Q: What does PBEsol give for ordered In$_{0.5}$Ga$_{0.5}$P (P3m1, no. 156) (+2.4% (0001) biaxial strain)?
A: The cell parameter a is 4.081 angstrom, the lattice parameter c is 6.523 angstrom, the calculated density is 4.349 g cm⁻³, the average nearest-neighbour interatomic distance is 2.428 angstrom, the minimum first-shell distance around P is 2.364 angstrom and the d$_{max}$ from P to its first coordination shell is 2.553 angstrom.

Task: estimate the PBEsol result for Ba$_2$ZrTiO$_6$ (Amm2, no. 38) (+1.5% (001) biaxial strain).
Answer: atomic volume 14.1 Å^3/atom

Task: estimate the PBEsol result for Mo$_2$FeB$_2$ (P4/mbm, no. 127) ([100] axis strained uniaxially by +1%).
Answer: atomic volume 10.3 Å^3/atom
In experiments on unstrained Mo2FeB2 (P4/mbm), the volume is 10.60 Å³/atom (diffraction).

Task: estimate the PBE result for PtNiC (Fdd2, no. 43).
Answer: magnetization M 0.00 Bohr magnetons per atom

Task: estimate the PBEsol result for SnPbSeTe (P2$_1$/m, no. 11) (+1.2% (100) biaxial strain).
Answer: cell parameter a 8.670 angstrom, lattice parameter b 4.425 angstrom, lattice parameter c 12.57 angstrom, calculated density 7.334 g cm⁻³, average nearest-neighbour interatomic distance 3.040 angstrom and minimum first-shell distance around Te 3.130 angstrom

Q: What does PBE+D3(BJ) give for alpha-MgCl$_2$ (at 2 GPa) (remark: without LO-TO splitting)?
A: The highest-frequency Γ mode without LO–TO splitting is 357 1/cm.

Q: What does MACE-MPA-0 (machine-learned potential) give for AlTaO4 (I41/a)?
A: The ΔE (vs. P$\bar{4}$m2 phase) is -140.7 meV atom⁻¹.

Q: What does PET-OMAD-S (machine-learned potential) give for Hf$_2$CSi (R$\bar{3}$m, no. 166)?
A: The elastic stiffness coefficient c$_{44}$ is 81.70 GPa, the Poisson's ratio (Hill) is 0.287, the v$_L$ (polycrystal) is 4.899 km/s, the polycrystalline shear wave velocity is 2.676 km/s and the θ$_D$ from elastic constants is 358.2 K.

Q: What does LDA give for ordered Sr$_{0.5}$Ca$_{0.5}$S (R$\bar{3}$m, no. 166)?
A: The total (electronic + ionic) dielectric constant is 11.4.

Q: What does r²SCAN give for MoRe$_3$S$_4$Te$_4$ (R3m, no. 160) (remark: doubtful: it includes the strain energy of another functional's geometry)?
A: The E$_f$ is -0.54 eV per atom.

Q: What does PBE give for zinc-blende AlAs (F$\bar{4}$3m, no. 216)?
A: The calculated E$_g$^dir is 1.754 eV.
Experiment gives AlAs (F-43m) a smallest direct gap of 3.02 eV (298 K, at zone centre).

Task: estimate the LDA result for FeCoB (Ima2, no. 46) (-1.5% (001) biaxial strain).
Answer: degree of spin polarisation around E$_F$ -27.80 %, largest on-site spin moment 1.680 μB, ΔE vs. the undeformed cell 5.798 meV atom⁻¹ and mean biaxial stress (tension positive) -7.345 GPa

Q: What does PET-MAD-S 1.6 (machine-learned potential) give for rhombohedral Bi?
A: The atomic volume is 36.8 Å^3/atom.
In the lab, it shows a volume of 35.38 Å³/atom (diffraction).

Task: estimate the MACE-MPA-0 (machine-learned potential) result for Ni₂Pt₂Co₂CuMn (#123).
Answer: modulus of rigidity (Hill average) 84.49 GPa, Hill-averaged Young's modulus 219.7 GPa, elastic stiffness coefficient c$_{11}$ 261.3 GPa, elastic stiffness coefficient c$_{12}$ 158.4 GPa, elastic stiffness coefficient c$_{13}$ 145.2 GPa and elastic stiffness coefficient c$_{33}$ 232.6 GPa

Q: What does GW (G0W0 from PBE) give for TiSiO4 (F-43m) (at 6 GPa)?
A: The calculated E$_g$^dir is 7.248 eV.

Task: estimate the r²SCAN result for PbGeCSe (R3m, no. 160) (at 2 GPa).
Answer: cell parameter a 3.698 angstrom, lattice parameter c 24.07 angstrom, calculated density 6.479 g cm⁻³, average nearest-neighbour interatomic distance 2.131 angstrom and Ge-site bond distance averaged over the first neighbor shell 1.817 angstrom

Q: What does PBE give for Ti$_6$ZnSn (P$\bar{6}$m2, no. 187)?
A: The frequency of the lowest Γ-point optical mode (negative values denote imaginary frequencies) is 114.0 1/cm.

Q: What does r²SCAN give for CrCoBr4 (Cmmm) (at 4 GPa)?
A: The magnetization M is 0.17 Bohr magnetons per atom.

Task: estimate the PBEsol result for InGa$_5$P$_3$As$_3$ (Pm, no. 6) ([001] axis strained uniaxially by +3%).
Answer: ΔE vs. the undeformed cell 6.733 meV atom⁻¹ and σ$_{uniaxial}$ (tensile > 0) 3.240 GPa

Task: estimate the PBE result for ordered Sc$_{0.75}$In$_{0.25}$N (C2/m, no. 12).
Answer: atomic volume 11.9 Å^3/atom

Task: estimate the PBEsol result for HfVO$_4$ (Pc, no. 7) (-2% (001) biaxial strain).
Answer: density of states within about 0.4 eV of the Fermi energy 0.352 states/eV per atom, degree of spin polarisation around E$_F$ 94.70 %, largest on-site spin moment 0.975 μB, ΔE vs. the undeformed cell 10.23 meV atom⁻¹ and mean biaxial stress (tension positive) -7.723 GPa

Task: estimate the PBE result for AgCuCl$_2$ (P3m1, no. 156) (+2.4% (0001) biaxial strain) (remark: without LO-TO splitting).
Answer: highest-frequency Γ mode without LO–TO splitting 228 1/cm

Q: What does LDA give for Mn6MgInC2 (Fm-3m) (spins alternating (111) planes) (remark: doubtful: it includes the strain energy of another functional's geometry)?
A: The energy relative to the FM-initialized state is 41.78 meV per Mn atom.

Q: What does r²SCAN give for Al$_4$NPAs$_2$ (R3m, no. 160) (at 3 GPa)?
A: The calculated E$_g$^dir is 0.180 eV.

Task: estimate the PBE result for K$_4$ZnBiAs (R3m, no. 160) (remark: doubtful).
Answer: harmonic mean of the directional hole effective masses 1.520 mₑ

Q: What does r²SCAN give for LaInAs (I4$_1$md, no. 109)?
A: The density of states within about 0.2 eV of the Fermi energy is 0.360 states/eV per atom.

Q: What does HSE03 give for K$_5$NaTe$_3$ (P$\bar{6}$2m, no. 189)?
A: The calculated E$_g$^dir is 1.617 eV.

Task: estimate the r2SCAN+D3(BJ) result for Li$_3$Ge (Fm$\bar{3}$m, no. 225) (with the lattice vectors of Li$_3$Pb).
Answer: elastic stiffness coefficient c$_{44}$ 29.76 GPa and Poisson's ratio (Hill) 0.112

Task: estimate the MACE-MPA-0 (machine-learned potential) result for H$_2$CuSiO$_4$ (Pm, no. 6).
Answer: E$_f$ -1.60 eV per atom
When H2CuSiO4 (dioptase, R-3) is measured, the formation enthalpy is -324.8 kcal/mol.

Task: estimate the SevenNet-0 (machine-learned potential) result for ZrTiGeSi$_3$ (C2, no. 5).
Answer: atomic volume 15.9 Å^3/atom

Task: estimate the PET-MAD-S 1.6 (machine-learned potential) result for cubic NaTaO3 (Pm-3m).
Answer: atomic volume 12.3 Å^3/atom
In experiments on it, the volume is 12.15 Å³/atom (diffraction).

Task: estimate the PBE result for PtHg$_2$GaPb$_2$ (R$\bar{3}$m, no. 166).
Answer: atomic volume 26.4 Å^3/atom